Simulation summary

| Crystal | Symmetry | Method | Compression modulus [GPa] | experiment |
|---|---|---|---|---|
| Na₂BiSbSe₄ | No. 8 | DFT (r2SCAN) | 30 | - |
| Sc₈O₇N | No. 166 | DFT (r2SCAN) | 193 | - |
| HfTiTaMo | No. 216 | DFT (r2SCAN) | 145 | - |
| CoPtO3 | R-3 | DFT (r2SCAN) | 198 | - |
| Pb₄MnTi₃O₁₂ | No. 107 | DFT (r2SCAN) | 88 | - |
| YAlN₂ | No. 152 | DFT (r2SCAN) | 166 | - |
| SrCdO₂ | No. 166 | DFT (r2SCAN) | 116 | - |
| Nd₂PdPtO₅ | No. 10 | DFT (r2SCAN) | 156 | - |
| SmMoO₃ | No. 63 | r²SCAN+U | 190 | - |
| ZnIn₂SnP₄ | No. 31 | r²SCAN+rVV10 | 73 | - |
| Mg₃TiSn₂N₆ | No. 26 | DFT (r2SCAN) | 139 | - |
| Cu₂Zn₂Ga | No. 156 | DFT (r2SCAN) | 111 | - |
| Li12Mg3Si4 | I-43d | DFT (r2SCAN) | 39 | - |
| KBaTiTaO₆ | No. 160 | DFT (r2SCAN) | 130 | - |
| ScNb2MoC3H | P4/mmm | DFT (PBEsol) | 269 | - |
| BNH | No. 8 | r²SCAN+D4 | 46 | - |
| Ni₆Fe₃S₈ | No. 166 | DFT (r2SCAN) | 87 | - |
| V₂RhIr | No. 38 | DFT (r2SCAN) | 253 | - |
| MgNiO₂ | No. 166 | DFT (r2SCAN) | 191 | - |
| Na₂TlW₂Mo₂O₁₂ | No. 134 | DFT (PBEsol) | 205 | - |
| Ca2V2O7 | P-1 | r²SCAN+U | 48 | - |
| ZnAlRhO₄ | No. 74 | DFT (r2SCAN) | 205 | - |
| CdZn₃Sb₈ | No. 5 | DFT (r2SCAN) | 42 | - |
| MgGeSe₃ | No. 6 | r²SCAN+rVV10 | 32 | - |
| rock-salt LuTe | Fm-3m | r²SCAN+rVV10 | 75 | - |
| VO₂ | No. 12 | DFT (r2SCAN) | 187 | VO2 (monoclinic M1, P21/c): bulk modulus 194 GPa (single crystal, 300 K, single-crystal XRD equation of state) |
| MgV2O4 | I41/a | r²SCAN+U | 177 | - |
| Al₂SeO₆ | No. 136 | DFT (r2SCAN) | 232 | - |
| MoF₃ | No. 155 | r²SCAN+U | 31 | - |
| KBa₃Hf₂Nb₂O₁₂ | No. 115 | DFT (r2SCAN) | 179 | - |
| Li₄Zn₂GaAl | No. 115 | DFT (r2SCAN) | 50 | - |
| Ba₂BiAlS₅ | No. 62 | DFT (r2SCAN) | 33 | - |